Compound; Symmetry; Case; Method; Remark; Result; measured
CaInO4Sc; Cmc21; -; SevenNet-0 (machine-learned potential); -; ΔE_mix vs. Cmcm CaSc2O4 and Cmcm CaIn2O4 10.6 meV per atom; -
barium nickel trioxide; P63mc; -; r²SCAN; -; "computed largest eigenvalue gap in the neighborhood of the Fermi level 1.573 eV; computed HOMO-LUMO energy gap ΔEHL 1.573 eV"; -
AgN4NaTa2; I-4; -; r²SCAN; -; hole effective mass (harmonic mean over directions) 1.117 m_e; -
CoRu5Sc6; Immm; (001) surface plane, 6.7 Å slab; vdW-DF-cx; -; computed E_gap 0.0 eV; -
HgMgS2; Pmc21; (010) surface plane, 14.0 Å slab; HSE; -; electron affinity 4.4 eV; -
Cs2Rb2HgBi2; R-3m; (11-20) surface, 15.9 Å film; r2SCAN+D3(BJ)-ATM; -; ionisation energy 2.8 eV; -
Tl2In2ZrTe4; P-1; -; SCAN0; doubtful: it includes the strain energy of another functional's geometry; ΔE_mix vs. C2/m Tl4ZrTe4 and C2/m In4ZrTe4 -8.909 meV per atom; -
rock-salt indium(III) arsenide; -; point defect Mn_In, 1/16 substitution; r²SCAN; doubtful; energy of substitution -0.2 eV; -
Al2AuCu3; I41/amd; (001) surface plane, 17.2 Å slab; HSE; -; workfunction 4.5 eV; -
AsO2; -; Br substituting for O (site 1 of 3) in a sheet, 1 in 16; GGA-PBEsol; -; energy of substitution 1.0 eV; -
F8Sn2Zr; C2/m; ultrathin sheet, 2L; rVV10; doubtful; conduction-band effective mass 2.00 m_e; -
Sr3Sn5; Cmcm; -; HSE; -; volume 32 Å3/atom; volume 30.90 Å³/atom (diffraction)